- NSiW2 in P4/mmm: PET-OMat-S (machine-learned potential) bulk modulus 232 GPa
- Al3As2Sb in P3m1, using the Ga3SbAs2 cell parameters: PBE0 calculated band-gap energy 1.95 eV
- MnP-type WP in Pnma, -0.5% uniaxial strain along [100]: PBE calculated band-gap energy 0.00 eV [experiment: unstrained WP (B31, Pnma): band gap = 0 eV (a metal, no gap)]
- B19 PtTi: EAM (force field) ΔE relative to the CsCl-type structure -16.13 meV/atom
- Cl4Cs6O in R-3c, -1% equibiaxial strain in (0001): PBE lattice parameter a 13.42 angstrom, length of lattice vector c 17.01 angstrom, theoretical density 3.586 g/cm^3, ⟨dNN⟩ 3.113 angstrom, smallest first-neighbour distance of cesium 2.868 angstrom, longest center-to-vertex distance in the Cs coordination polyhedron 2.868 angstrom [experiment: unstrained Cl4Cs6O (R-3c): a = 13.247, c = 16.58 Å (diffraction)]
- intermetallic IrPt in C2/m, under 6 GPa: PBE density of states within about 0.2 eV of the Fermi energy 1.268 states/eV per atom, mean magnitude of the group velocity on the Fermi surface 3.949 10⁵ m/s
- intermetallic WRe in Cmmm, -1% equibiaxial strain in (100): PBEsol calculated band-gap energy 0.00 eV
- TiZrVSi6 (titanium zirconium vanadium silicide) in P2: LDA calculated band-gap energy 0.00 eV
- TiSnS4 in P-3m1, +0.8% biaxial strain in the (0001) plane: SevenNet-0+D3(BJ) (machine-learned potential) atomic volume 20.4 Å^3/atom
- hafnium zirconate in I41/a: rVV10 electron effective mass m* 0.87 m_e
- AgFeHf2O6 (silver iron hafnium oxide) in R3: PBE theoretical density 8.194 g/cm^3, ⟨dNN⟩ 2.061 angstrom, lattice parameter a 5.497 angstrom, length of lattice vector c 14.33 angstrom, average of the 3 shortest interatomic distances from the Ag site 2.332 angstrom
- F6In2Si in Fm-3m: r2SCAN theoretical density 4.110 g/cm^3, ⟨dNN⟩ 1.991 angstrom, lattice parameter a 8.438 angstrom, average of the 12 shortest interatomic distances from the In site 3.011 angstrom
- BiMnNi2O6 (bismuth manganese nickel oxide) in R3: r2SCAN maximum site-projected spin moment 2.890 μB
- Bi2GeSe2Te2 in I-4m2: LDA atomic volume 28.2 Å^3/atom
- intermetallic Cu2CoAl in P-3m1, +1.5% [0001] uniaxial strain: EAM (force field) energy difference ΔE with respect to the unstrained lattice 1.175 meV/atom, applied uniaxial stress (σ > 0 for tension) 1.956 GPa
- In2N8Si3Zn3 in Pm, -1% [100] uniaxial strain: PBEsol lattice parameter a 5.596 angstrom, unit-cell parameter b 3.138 angstrom, length of lattice vector c 10.49 angstrom, theoretical density 5.615 g/cm^3, ⟨dNN⟩ 1.841 angstrom, smallest first-neighbour distance of nitrogen 1.695 angstrom
- TiNbN2 (titanium niobium nitride) in Pmm2: SevenNet-l3i5 (machine-learned potential) atomic volume 10.5 Å^3/atom
- cubic barium zirconium oxide in Pm-3m, -0.5% [111] uniaxial strain: PBE atomic volume 15.2 Å^3/atom [experiment: unstrained BaZrO3 (Pm-3m): volume = 14.73 Å³/atom (diffraction)]
- B2 caesium bromide, (110)-plane biaxial strain: +2.4%, cell clamped out of plane: PBEsol ⟨dNN⟩ 3.707 angstrom, smallest first-neighbour distance of bromine 3.707 angstrom, longest center-to-vertex distance in the Br coordination polyhedron 3.766 angstrom
- hcp elemental cadmium in P63/mmc, -1% equibiaxial strain in (0001): PBE mean magnitude of the group velocity on the Fermi surface 12.74 10⁵ m/s, energy difference ΔE with respect to the unstrained lattice 2.569 meV/atom, mean biaxial stress (tension positive) -1.468 GPa
- intermetallic MnFeCo in P3m1, under uniaxial strain of +2.4% in the [11-20] direction, other dimensions fixed: PBEsol (remark: doubtful) ⟨dNN⟩ 2.407 angstrom, smallest first-neighbour distance of iron 2.397 angstrom, longest center-to-vertex distance in the Fe coordination polyhedron 2.478 angstrom
- ScNbGa4 in F222: PBEsol (remark: doubtful) ⟨dNN⟩ 2.653 angstrom
- NbHf3O8 (niobium hafnium oxide) in C222, +1.6% [100] uniaxial strain: PBEsol longest center-to-vertex distance in the Hf coordination polyhedron 2.113 angstrom, average transverse strain -0.703 %
- intermetallic YZnIn in Imma: RPBE density of states within about 0.2 eV of the Fermi energy 0.815 states/eV per atom
- lithium bromide in Fm-3m, using the LiCl cell parameters: PBEsol0 calculated direct band gap 7.993 eV [experiment: unstrained LiBr (NaCl structure, Fm-3m): band gap = 7.95 eV]
- MnRuSn4 in I422: PBEsol E_f -0.13 eV per atom
- FeCoB2 (iron cobalt boride) in Pmn21: PBE atomic volume 7.9 Å^3/atom
- CdI2-type MgI2 in P-3m1: r2SCAN+D3(BJ) atomic volume 34.4 Å^3/atom [experiment: volume = 34.18 Å³/atom (150 K, diffraction)]
- C5Si4Sn in P3m1: PBEsol E_f 0.04 eV per atom
- SnSiO4 in C2: MACE-MPA-0 (machine-learned potential) atomic volume 18.9 Å^3/atom
- spinel CuRh2S4 in Fd-3m: PBE E_f -0.44 eV per atom
- calcium hydride iodide, sheet: PBE+SOC electron affinity χ 2.61 eV